{"formula": "Cs2VF4", "sg": "I4/mmm", "xc": "HSE12", "total magnetic moment per atom [μ_B/atom]": 0.0}
{"formula": "SnFe2I6", "sg": "C2/m", "xc": "HSE06 hybrid DFT", "total magnetic moment per atom [μ_B/atom]": 0.9}
{"formula": "FeRh2Sb", "sg": "I4/mmm", "xc": "HSE12s", "total magnetic moment per atom [μ_B/atom]": 0.9, "measured": "FeRh2Sb (phase not stated): saturation moment per atom 0.7 μB (77 K, in 7 kOe)"}
{"formula": "AlB2-type chromium diboride", "case": "+2.25% biaxial strain in the (11-20) plane", "xc": "r2SCAN meta-GGA", "total magnetic moment per atom [μ_B/atom]": 0.7}
{"formula": "Co2HfGa", "sg": "P4/mmm", "case": "+3% biaxial strain in the (001) plane", "xc": "r2SCAN+SOC", "total magnetic moment per atom [μ_B/atom]": 0.3, "measured": "unstrained Co2HfGa (L2_1, Fm-3m): saturation moment per atom 0.135 μB"}
{"formula": "Na2LiMoF6", "sg": "Fm-3m", "xc": "r2SCAN meta-GGA", "total magnetic moment per atom [μ_B/atom]": 0.3}
{"formula": "Ca2Mn4PbGe3", "sg": "Amm2", "case": "on the lattice of Ba2Mn4PbGe3", "xc": "DFT (PBEsol)", "total magnetic moment per atom [μ_B/atom]": 0.9}
{"formula": "ScTi", "sg": "P-3m1", "case": "4 + 4 superlattice", "xc": "DFT-LDA", "total magnetic moment per atom [μ_B/atom]": 0.0}
{"formula": "SrRhCl6", "sg": "R-3m", "xc": "r2SCAN meta-GGA", "remark": "doubtful: it relaxed to a cell whose proportions differ from the given one's by over 8%", "total magnetic moment per atom [μ_B/atom]": 0.1}
{"formula": "Ba3Ti2S6", "sg": "I4/mmm", "case": "+0.5% biaxial strain in the (001) plane", "xc": "r2SCAN meta-GGA", "total magnetic moment per atom [μ_B/atom]": 0.1}
{"formula": "MnInAl", "sg": "P42/mmc", "xc": "v2-sregTM", "remark": "not the ground state", "total magnetic moment per atom [μ_B/atom]": 0.6}
{"formula": "Heusler Co2MnGa", "xc": "HSE06 hybrid DFT", "total magnetic moment per atom [μ_B/atom]": 1.9, "measured": "saturation moment per atom 1.01 μB (cubic Heusler)"}
{"formula": "FePt2Cd", "sg": "P4/mmm", "xc": "HSE06 hybrid DFT", "total magnetic moment per atom [μ_B/atom]": 1.0}
{"formula": "TaMoS3Te", "sg": "P3m1", "case": "+2% biaxial strain in the (0001) plane, other dimensions held", "xc": "HSE06+D3(BJ)", "total magnetic moment per atom [μ_B/atom]": 0.1}
{"formula": "Cu3Au-type VPt3", "xc": "LAK", "remark": "doubtful", "total magnetic moment per atom [μ_B/atom]": 0.4, "measured": "saturation moment per atom 0.025 μB (4.2 K, high-field magnetization to 150 kOe)"}
{"formula": "Fe3RuPt8", "sg": "C2/m", "xc": "AM05", "remark": "not the ground state", "total magnetic moment per atom [μ_B/atom]": 0.9}